## GaAl2N3 (I4/mmm), -1.6% (001) biaxial strain
DFT-r2SCAN results
computed direct band gap: 4.307 eV
expt.: GaAl2N3 (alloy, P63mc): band gap = 4.87 eV (film, optical transmittance and reflectance)

## ordered NI0.75Br0.25Cl (P-1)
HSE06+D3(BJ) results
average electron effective mass: 1.67 m_e

## PtIr2Cu (P4/mmm)
HSEsol results
minimum optical phonon frequency ω_min at the Γ point (imaginary modes negative): 98.16 1/cm

## Ag2ZnSnTe4 (I-4), +0.75% (001) biaxial strain
DFT-r2SCAN results
E_strained − E_unstrained: 0.483 meV/atom
mean in-plane stress σ_∥ (positive = tensile): 0.317 GPa

## ordered AlSi0.5Ge0.5Te3 (Cm)
rVV10 results
harmonic average of the effective mass of holes over crystal directions: 0.381 m_e
Hill-averaged shear modulus G_H: 14.50 GPa
aggregate Young's modulus Y (VRH): 37.23 GPa
max. Γ phonon freq. (computed cell): 372.4 1/cm
mixing enthalpy with respect to C2/m AlSiTe3 and C2/m AlGeTe3: 1.855 meV/atom
ν_H: 0.284

## Nb2VRh (P4/mmm)
DFT (LDA) results
average DOS within approximately ±0.2 eV of the Fermi level: 0.910 states/eV per atom
avg. Fermi velocity v_F: 2.905 10⁵ m/s

## Sn3Ge4C (P3m1)
AM05 results
average DOS within approximately ±0.2 eV of the Fermi level: 0.128 states/eV per atom

## In5PAs4 (I-4)
PET-OMAD-S (machine-learned potential) results
volume: 27.7 Å³ per atom

## InAlN2 (R-3m), at 10 GPa
DD-PBE0 results
computed energy band gap: 3.38 eV
expt.: Al0.5In0.5N (alloy, wurtzite, P63mc): optical gap = 2.56 eV (film, sputtered on sapphire, degenerate n-type 10^20-10^21 cm-3, Burstein-Moss shifted)

## CdHgS2 (P-4m2), at 4 GPa
DFT-PBEsol results
computed direct band gap: 0.247 eV

## ordered Ga0.75Al0.25N (P-43m), uniaxially strained by +0.8% along [001]
PBEsol on HSE06 bands + spin-orbit coupling results
remark: doubtful
direction-averaged hole drift mobility at room temperature: 59.08 cm²/Vs
hole mobility parallel to the applied stress at room temperature: 54.43 cm²/Vs
mean hole mobility transverse to the applied stress at room temperature: 61.41 cm²/Vs

## ordered ZrSi0.5Ge0.5O4 (I-4m2), -1% (110) biaxial strain
rMGGAC results
computed energy band gap: 5.42 eV

## Na2TeBr4I2 (C2/m)
DFT-r2SCAN results
crystallographic density D_x: 3.958 g cm⁻³
average nearest-neighbor distance: 2.849 angstrom
a-axis lattice constant: 13.22 angstrom
b-axis length: 7.808 angstrom
lattice constant c: 7.259 angstrom
angle β between the conventional lattice vectors a and c: 123.2 degrees

## Zr3Ru6SnGe2 (Immm)
DFT-HSE06 results
computed energy band gap: 0.57 eV

## MgCuAl (P-62m)
MS1 results
average DOS within approximately ±0.2 eV of the Fermi level: 0.357 states/eV per atom

## PdPtF6 (R-3), ε = +1% along [0001], all other strain components zero
r²SCAN+SOC results
average DOS within approximately ±0.2 eV of the Fermi level: 1.081 states/eV per atom